First-principles data

As measured, HgO2 (Pbca) has a volume of 14.62 Å³/atom (diffraction). We ran HSE on HgO₂ (space group Pbca) and found that its atomic volume is 15.9 Å^3/atom.

When ReO3-type CaZrF₆ is calculated with r²SCAN, the atomic volume is 19.4 Å^3/atom.

We ran r²SCAN on BaZnOSe (space group P6₃mc) and found that its atomic volume is 23.0 Å^3/atom.

When HfZrOs₂ (space group Fm-3m) is calculated with r²SCAN, the atomic volume is 17.3 Å^3/atom.